First-principles data

SrPb$_{2}$Te$_{3}$ [P-3m1, trigonal] by SCAN+rVV10 => ΔE$_{f}$ -0.9 eV atom⁻¹
Mn$_{3}$Co$_{5}$Ni$_{2}$ [P3m1, trigonal] by OFR2 (remark: doubtful) => calculated bandgap energy 0.0 eV
Mn$_{3}$Co$_{2}$ [C2/c, monoclinic] by r²SCAN => cell parameter a 8.156 Å, lattice parameter b 4.264 Å, lattice constant c 6.266 Å, density 9.252 g/cm3, mean nearest-neighbor separation 2.375 Å, interaxial angle β in the conventional cell 111.4 °
ordered PbSnS$_{1.5}$Se$_{0.5}$ [R-3m, rhombohedral] by PET-OMAD-S (machine-learned potential) (remark: without LO-TO splitting) => highest Γ-point phonon frequency 217 1/cm
CsFe$_{2}$Bi$_{2}$ [I4/mmm, tetragonal] by GGA-PBEsol => density of states within about 0.2 eV of the Fermi energy 0.473 states/eV per atom, DOS spin polarization near E$_{F}$ 9.67 %, maximum atom-resolved spin moment 2.308 μB
Sr$_{3}$SnH$_{2}$ [Cmcm, orthorhombic] by HSE => ΔE$_{f}$ -0.6 eV atom⁻¹
Rb$_{6}$H$_{4}$ClF [C2/m, monoclinic] by optB88-vdW => m$_{e}$* 0.50 m_e
Cu4Co8Sn3Si [R-3m], at 2 GPa by vdW-DF2 => DOS spin polarization near E$_{F}$ -2.39 %, maximum atom-resolved spin moment 0.147 μB
C$_{6}$Cl$_{4}$S$_{6}$Ru$_{2}$ [C2/m, monoclinic], at 2 GPa by r²SCAN+rVV10 => direction-averaged hole mass m$_{h}$ (harmonic mean) 1.076 m_e
K2PdO2 [Immm] by BEEF-vdW => θ$_{D}$ from elastic constants 246.4 K
Ti$_{6}$O [P-31c, trigonal], +1% biaxial strain parallel to (0001) by r²SCAN => V/N 16 A^3/atom; vs experiment: unstrained Ti6O (P-31c): volume = 15.49 Å³/atom (diffraction)
Al$_{5}$GaN$_{5}$As [P1, triclinic] by HSE => calculated minimum direct energy gap 1.983 eV, direction-averaged hole mass m$_{h}$ (harmonic mean) 0.725 m_e